Computed values

MnCoPdNi (110) (space group Pmm2, no. 25), 6.4 Å film by GGA-PBEsol => total magnetic moment per atom 1.63 μ_B/atom
CrGe₂S₃ (space group Immm, no. 71) by GGA-PBEsol => total magnetic moment per atom 0.67 μ_B/atom
MnPtS₄ (space group P2/m, no. 10) by LDA => total magnetic moment per atom 0.46 μ_B/atom
elpasolite Rb₂NaCoF₆ (110), 6.1 Å film by GGA-PBE => total magnetic moment per atom 0.40 μ_B/atom
As₂CrO₆ (space group P3̄1m, no. 162) by PW91 => total magnetic moment per atom 0.43 μ_B/atom
CoFe, (001) film, about 8 Å thick ({110} on the underlying cubic axes), with Mn for the outermost Fe by GGA-PBEsol => total magnetic moment per atom 2.30 μ_B/atom
FeSb₂, (010) film, about 13 Å thick, with As for the outermost Sb by GGA-PBEsol => total magnetic moment per atom 0.19 μ_B/atom
CoCu₂ (110) (space group C2/m, no. 12), 4.7 Å film by GGA-PBEsol => total magnetic moment per atom 0.59 μ_B/atom
Co2Ir2C (space group P4/mmm) by optB88-vdW => total magnetic moment per atom 0.73 μ_B/atom
α-MoCl₃ (space group C2/m, no. 12), sheet, 1 layer by GGA-PBEsol => total magnetic moment per atom 0.25 μ_B/atom
Co5Ge2Si3 (space group P4/mmm), (101) surface, 10.8 Å film by GGA-PBEsol => total magnetic moment per atom 0.09 μ_B/atom
NiPt, (110) film, about 12 Å thick ({100} on the underlying cubic axes), with Si for the outermost Pt by GGA-PBE => total magnetic moment per atom 0.17 μ_B/atom
MgNiO₂ (space group R3̄m, no. 166) by LDA => total magnetic moment per atom 0.50 μ_B/atom
Fe₂CoNi (space group P4/mmm, no. 123) by GGA-PBE => total magnetic moment per atom 1.98 μ_B/atom
HfTa₂TiO₈ (space group Cmm2, no. 35) by r²SCAN => total magnetic moment per atom 0.17 μ_B/atom
FeCo₂ (001) (space group I4/mmm, no. 139), 5.3 Å film by GGA-PBEsol => total magnetic moment per atom 2.07 μ_B/atom
RuCoNiAl (space group F4̄3m, no. 216) by LDA => total magnetic moment per atom 0.41 μ_B/atom
L10 PtFe by LDA => total magnetic moment per atom 1.55 μ_B/atom [experimental value: net moment = 1.7 μB/atom]
NiFe (101̄0) (space group R3̄m, no. 166), 5.7 Å film by LDA => total magnetic moment per atom 1.70 μ_B/atom
MgCuClBr₃ (space group Cm, no. 8), sheet, 1 layer by PBE+D3(BJ) => total magnetic moment per atom 0.16 μ_B/atom
LiCrF₄ (space group P2/m, no. 10) by GGA-PBEsol => total magnetic moment per atom 0.50 μ_B/atom
RuCo5Ni (space group Cm), (010) surface, 3.8 Å film by GGA-PBE => total magnetic moment per atom 1.56 μ_B/atom
fcc Ni (111), 6.0 Å film by GGA-PBEsol => total magnetic moment per atom 0.65 μ_B/atom
PdNi (001) (space group Pmmn, no. 59), 10.8 Å film by GGA-PBE => total magnetic moment per atom 0.56 μ_B/atom
Fe2CoAl (space group P4/mmm), (110) surface, 7.7 Å film by BLYP => total magnetic moment per atom 1.51 μ_B/atom
CoCuRh₄O₈ (space group F4̄3m, no. 216) by GGA-PBEsol => total magnetic moment per atom 0.26 μ_B/atom
NbMn, (010) film, about 11 Å thick ({110} on the underlying cubic axes) by LDA => total magnetic moment per atom 0.38 μ_B/atom
TiVO₄ (100) (space group P4̄2₁m, no. 113), 4.6 Å film by PW91 => total magnetic moment per atom 0.17 μ_B/atom
FeB (space group Cmcm, no. 63) by r²SCAN => total magnetic moment per atom 0.93 μ_B/atom [experimental value: FeB (Pnma): saturation moment per atom = 0.56 μB (extrapolated to 0 K)]
Co₃Fe₂Ni (110) (space group Pmm2, no. 25), 6.0 Å film by GGA-PBEsol => total magnetic moment per atom 1.84 μ_B/atom
D03-ordered Fe₃Al (110), 8.1 Å film by GGA-PBE => total magnetic moment per atom 1.68 μ_B/atom
pyrochroite H2MnO2 (space group P-3m1), sheet, 3 layers by LDA (remark: not the ground state) => total magnetic moment per atom 1.00 μ_B/atom